{"compound": "wurtzite CdTe", "lab value": "CdTe (P63mc): band gap 1.47 eV (film, UV-Vis absorption)", "method": "HSE06@PBE", "calculated smallest valence-to-conduction band gap at the same k-point [eV]": 1.372}
{"compound": "SiO₂", "space_group": "Fddd", "system": "under uniaxial strain of +2.4% in the [001] direction", "lab value": "unstrained SiO2 (hexagonal, P3121): band gap 8.9 eV (direct)", "method": "HSE06@PBE", "calculated bandgap [eV]": 7.48}
{"compound": "InAl3P4", "space_group": "P3m1", "system": "+2% biaxial strain in the (11-20) plane", "method": "CHGNet 0.3.0 (machine-learned potential)", "strain energy Es [meV/atom]": 2.728, "mean in-plane stress σ∥ (positive = tensile) [GPa]": 1.036}
{"compound": "B2 RuSc", "system": "(001) plane strained biaxially by +1.5%, remaining dimensions unchanged", "method": "CHGNet 0.3.0 (machine-learned potential)", "wavenumber of the lowest-lying optical phonon at the Brillouin zone centre (negative if imaginary) [1/cm]": 53.08}
{"compound": "LaZn2", "space_group": "P6/mmm", "system": "+1.5% shear strain between [1-100] and [0001]", "method": "DFT (PBEsol)", "mean nearest-neighbour distance [Å]": 2.827, "shortest La–neighbor distance in the first coordination shell [Å]": 3.163, "maximum first-shell bond length around lanthanum [Å]": 3.506}
{"compound": "ZnCdMg₂O₄", "space_group": "P4mm", "method": "DFT (PBEsol)", "remark": "without LO-TO splitting", "highest-frequency Γ mode without LO–TO splitting [1/cm]": 566}
{"compound": "21R-SiC", "system": "biaxial ε∥ = +0.8%, (0001) plane", "lab value": "unstrained SiC (6H, P63mc): hole mass 1 m_e (single overall value)", "method": "DFT (PBEsol)", "directionally averaged hole effective mass (harmonic mean) [mₑ]": 0.619, "strain energy Es [meV/atom]": 2.380, "mean in-plane stress σ∥ (positive = tensile) [GPa]": 4.609}
{"compound": "Mo2S3Se", "space_group": "P-6m2", "system": "P-6m2 order with 20% unlike pairs", "method": "PBE+D3(BJ)", "mean atomic volume [Å³/atom]": 17.8}